Computed values

DFT-PBEsol run on Ag3AuSe2 in R32, uniaxially strained by +2% along [11-20], zero transverse strain (remark: without LO-TO splitting) finished: top zone-centre optical mode = 198 1/cm
PET-OMAD-S (machine-learned potential) run on EuGe2-type CaSi2 finished: V/N = 20.7 Å³ per atom; vs measured: volume 22.25 Å³/atom (diffraction)
HSE06+D3(BJ) run on ordered MgCl1.5Br0.5 in Pmm2 finished: calculated minimum direct energy gap = 5.542 eV, Hill shear modulus = 7.70 GPa, Hill Young's modulus E_H = 20.20 GPa, Poisson's ratio from the Hill-averaged bulk and shear moduli = 0.311
PET-OMAD-S (machine-learned potential) run on PtZn2Al in Pmmn finished: ΔE_f = -0.51 eV per atom
DFT-PBEsol run on La2AlGaO6 in R-3 finished: mean clamped-ion dielectric constant = 4.890, polarization-averaged long-wavelength refractive index = 2.211, double refraction (n_e − n_o) = -0.040
DFT-HSE06 run on In4Bi3P in P-43m (remark: doubtful: it includes the strain energy of another functional's geometry) finished: enthalpy of mixing ΔH_mix from the F-43m end members InP and InBi = 55.86 meV/atom
DFT-PBEsol run on ZrGe2C3 in Imm2 finished: aggregate shear-wave velocity V_S = 3.074 km s⁻¹, Debye temperature Θ_D from the average sound velocity = 434.0 K
DFT-r2SCAN run on AgGaC4P2N2 in Cmm2 finished: ΔE_f = 0.69 eV per atom
DFT-PBEsol run on SrCuIrGe2 in I-4m2 finished: volumetric mass density = 8.781 g/cm3, average nearest-neighbour interatomic distance = 2.613 Å, lattice parameter a = 4.174 Å, c-axis lattice parameter = 10.61 Å, mean distance between the copper site and the 4 closest atoms = 2.454 Å
MACE-MPA-0 (machine-learned potential) run on Co9Ni2Ir in P-62m finished: V/N = 11.3 Å³ per atom
DFT-r2SCAN run on GaScIn2N4 in Cm, +1% biaxial strain in the (100) plane finished: V/N = 11.7 Å³ per atom
PET-MAD-S 1.6 (machine-learned potential) run on IrCu8 in I4/mmm, +1.5% uniaxial strain along [110] finished: strain energy E_s = 0.759 meV/atom, uniaxial tensile stress (negative in compression) = 1.418 GPa
SCAN run on Sc2HfRh2 in P-3m1 finished: density of states N(E) averaged over approximately E_F ± 0.2 eV = 0.580 states/eV per atom
DFT-PBEsol run on TlSrSCl in R3m finished: ΔE_f = -1.59 eV per atom
DFT-PBEsol run on Na3Ag3Sb2 in R-3m finished: ΔE_f = -0.24 eV per atom
OFR2 run on MgMnPt2 in Pmmm, +1.5% strain applied along the [110] axis finished: calculated energy gap = 0.00 eV